First-principles data

Calculations on Zr3N4 (Pnma) with HSEsol+SOC yield a calculated band gap of 1.95 eV. Experiment gives it a band gap of 1.8 eV (optical absorption).